Compound; Space group; Case; Functional; Calculated band gap [eV]; measured
h-WO3; P6/mmm; -; GGA-PBEsol; 0.61; WO3 (hexagonal, P6/mmm): band gap 2.74 eV (nanostructure, UV-vis diffuse reflectance)
ordered In0.4Ga0.4Al0.2P; Cm; ε_biax = -2% in the (010) plane; GGA-PBEsol; 1.12; -
Mg2LaTaO6; C2/m; -; GGA-PBE; 3.21; -
Co1 Fe3 Ni5 Pt3; Pmm2; ε_biax = +3% in the (001) plane; GGA-PBE; 0.00; -
ordered SrI0.25Cl1.75; Pm; -; HSE06@PBE; 5.43; -
ordered Hf0.5Ti0.5Se2; Pc; -; HSE; 0.98; -
As3 Cs1 Hg1 O6; R3; -; PBE0@PBE; 3.47; -
ordered In0.5AlGa0.5O3; R3; -; HSE06@PBE; 5.01; -
As1 Ga1; -; ε_biax = +1.5% in the (001) plane; GGA-PBEsol; 0.20; unstrained As1 Ga1 (F-43m): band gap 1.4 eV (300 K)
α-NaAlO2; -; -; HSE06@PBE; 6.46; -
MgHfO3; R3m; -; GW (G0W0@PBE); 3.23; -
V6CoNi; Pm-3; -; optB88-vdW; 0.00; -